Computed values

Task: estimate the r2SCAN meta-GGA result for monoclinic Li₂AgAuS₂ [C2/m].
Answer: average electronic part of the relative permittivity 5.562 and orientationally averaged refractive index in the long-wavelength limit 2.358

Q: What does DFT (PBEsol) give for tetragonal LaLuCu₂O₂Se₂ [P4mm] (-2% (100) biaxial strain) (remark: doubtful)?
A: The average electronic part of the relative permittivity is 8.667 and the orientationally averaged refractive index in the long-wavelength limit is 2.944.

Task: estimate the DFT (PBEsol) result for Cs2HgSnSe4 [I-4] (remark: doubtful).
Answer: average electronic part of the relative permittivity 6.403 and orientationally averaged refractive index in the long-wavelength limit 2.530

In the lab, CaO (Fm-3m) shows an electronic permittivity of 3.28 (square of refractive index, labelled sodium D line) and a refractive index of 1.838 (lime, at 589 nm).
Q: What does N12 give for rock-salt CaO [Fm-3m]?
A: The average electronic part of the relative permittivity is 3.692, the orientationally averaged refractive index in the long-wavelength limit is 1.921 and the optical birefringence (extraordinary minus ordinary) is 0.000.

Q: What does r2SCAN+D3(BJ)-ATM give for Sr4YSc7O16 [Pm] (at 8 GPa)?
A: The average electronic part of the relative permittivity is 4.179 and the orientationally averaged refractive index in the long-wavelength limit is 2.044.

Task: estimate the EV93 result for trigonal NaRhSe₂ [P3̄m1] (remark: doubtful).
Answer: average electronic part of the relative permittivity 12.37 and orientationally averaged refractive index in the long-wavelength limit 3.517

Q: What does r2SCAN meta-GGA give for tetragonal TaNbCo₂Ge₂ [P4̄m2]?
A: The average electronic part of the relative permittivity is 19.29 and the orientationally averaged refractive index in the long-wavelength limit is 4.392.

Q: What does r2SCAN meta-GGA give for triclinic Li₂MgGeSe₃S [P1]?
A: The average electronic part of the relative permittivity is 4.644 and the orientationally averaged refractive index in the long-wavelength limit is 2.155.

Q: What does r2SCAN+D3(BJ)-ATM give for rhombohedral ZnMg₃S₃Se [R3m] (with the lattice vectors of CdMg₃S₃Se)?
A: The average electronic part of the relative permittivity is 4.281, the orientationally averaged refractive index in the long-wavelength limit is 2.069 and the optical birefringence (extraordinary minus ordinary) is -0.031.

Task: estimate the DFT (PBEsol) result for PbHg2ZnS4 [Pmm2] (remark: doubtful).
Answer: average electronic part of the relative permittivity 8.314 and orientationally averaged refractive index in the long-wavelength limit 2.883

Q: What does DFT-LDA give for orthorhombic CsRbAu₂O₄ [Amm2]?
A: The average electronic part of the relative permittivity is 3.510 and the orientationally averaged refractive index in the long-wavelength limit is 1.873.

Task: estimate the r2SCAN meta-GGA result for monoclinic InAl₄GaN₆ [Cm].
Answer: average electronic part of the relative permittivity 4.810 and orientationally averaged refractive index in the long-wavelength limit 2.193

Task: estimate the r2SCAN+D3(BJ) result for trigonal MgZn₅Se₆ [P3m1].
Answer: average electronic part of the relative permittivity 5.924, orientationally averaged refractive index in the long-wavelength limit 2.434 and optical birefringence (extraordinary minus ordinary) -0.007

Q: What does DFT (PBEsol) give for cubic CsK₃AuCl₃ [Pm3̄m]?
A: The average electronic part of the relative permittivity is 2.739, the orientationally averaged refractive index in the long-wavelength limit is 1.655 and the optical birefringence (extraordinary minus ordinary) is 0.000.

Q: What does r2SCAN+D3(BJ)-ATM give for tetragonal Be₂Zn₃S₄Se [I4̄m2]?
A: The average electronic part of the relative permittivity is 5.372, the orientationally averaged refractive index in the long-wavelength limit is 2.318 and the optical birefringence (extraordinary minus ordinary) is 0.017.

When unstrained BeTe (F-43m) is measured, the electronic permittivity is 6.9 and the refractive index is 2.65 (at 589 nm).
Q: What does AM05 give for BeTe [P42/mnm] (+2% uniaxial strain along [110], other dimensions held)?
A: The average electronic part of the relative permittivity is 6.997 and the orientationally averaged refractive index in the long-wavelength limit is 2.645.

Task: estimate the r2SCAN+D3(BJ)-ATM result for tetragonal Rb₄OBrI [I4mm] (with the lattice vectors of K₄OBrI) (remark: doubtful).
Answer: average electronic part of the relative permittivity 2.885 and orientationally averaged refractive index in the long-wavelength limit 1.699

Q: What does DFT (PBEsol) give for half-Heusler HfPtPb (remark: doubtful)?
A: The average electronic part of the relative permittivity is 19.74, the lattice thermal conductivity at 300 K, averaged over x, y and z is 9.293 W/m·K, the average lattice thermal conductivity of the isotopically pure crystal at 300 K is 9.338 W/m·K and the orientationally averaged refractive index in the long-wavelength limit is 4.443.

Task: estimate the DFT (PBEsol) result for monoclinic Ba₂AlGa₃Se₈ [Pm].
Answer: average electronic part of the relative permittivity 6.130 and orientationally averaged refractive index in the long-wavelength limit 2.476

Q: What does DFT (PBEsol) give for monoclinic K₂CaSn₂S₄ [C2/m] (+3.6% (100) biaxial strain) (remark: doubtful)?
A: The average electronic part of the relative permittivity is 5.772 and the orientationally averaged refractive index in the long-wavelength limit is 2.402.

Q: What does r2SCAN meta-GGA give for BaPo [Fm-3m]?
A: The average electronic part of the relative permittivity is 6.015, the orientationally averaged refractive index in the long-wavelength limit is 2.453 and the optical birefringence (extraordinary minus ordinary) is 0.000.

Task: estimate the DFT (PBEsol) result for Ba4N2HI [R-3m] (+2.25% uniaxial strain along [0001]) (remark: doubtful).
Answer: average electronic part of the relative permittivity 6.527 and orientationally averaged refractive index in the long-wavelength limit 2.555

Q: What does DFT (PBEsol) give for InAl2P2Sb [I-4m2] (remark: doubtful)?
A: The average electronic part of the relative permittivity is 10.68 and the orientationally averaged refractive index in the long-wavelength limit is 3.268.

Q: What does DFT (PBEsol) give for tetragonal LiCa₂NSe [P4/mmm] (remark: doubtful)?
A: The average electronic part of the relative permittivity is 6.815 and the orientationally averaged refractive index in the long-wavelength limit is 2.611.